Computed values

crystal, system, method, remark, result, experiment
colquiriite-type LiSrAlF6, -, revPBE+D3, -, formation energy from the elements -3.53 eV atom⁻¹, -
B2 TiOs, r²SCAN-relaxed geometry, RPA, from hcp Ti, formation energy from the elements -0.71 eV atom⁻¹, -
orthorhombic BaH2, -, optB88-vdW, -, cell volume per atom 18.2 Å^3/atom, volume 18.54 Å³/atom (diffraction)
A15 V3Si, -, optB88-vdW, -, lattice parameter a 4.694 angstrom, "a = 4.719 Å (cubic, single crystal, 80 K, plastically deformed under 10%, 24.9 at% Si, Kossel X-ray diffraction)"